Simulation summary

Mn₃Co₄Ga (P4/mmm) by v2-sregTM → net magnetization 1.50 μB per atom
V2AgO6 (P-1) by HLE17 → net magnetization 0.11 μB per atom
NbV₂S₅Se (P3m1) by HSE06 → net magnetization 0.24 μB per atom
Mn₂Ga₂AlIn (Amm2) by r2SCAN → net magnetization 0.78 μB per atom
MnCo3 (R-3m) by BEEF-vdW → net magnetization 1.99 μB per atom; vs measured: Co0.75Mn0.25 (alloy, Fm-3m): saturation moment per atom 0.5 μB (magnetisation)
Co7Au2 (P-31m) by HSE12s → net magnetization 1.71 μB per atom
Nb₃MnSi₂Sn₂ (P-6m2) by HSEsol → net magnetization 0.31 μB per atom
Ir₄Co (R-3m) by N12 → net magnetization 0.31 μB per atom
americium oxybromide, 2D sheet by TM → net magnetization 2.00 μB per atom
CsCrTeO₆ (P312), at a pressure of 5 GPa by LAK → net magnetization 0.11 μB per atom
CoCu₃ (Pm-3m), tetrahedral magnetic structure by HSE06 → net magnetization 0.00 μB per atom
Mn₆Ga₂Al (C2/m) by HSE06 → net magnetization 2.52 μB per atom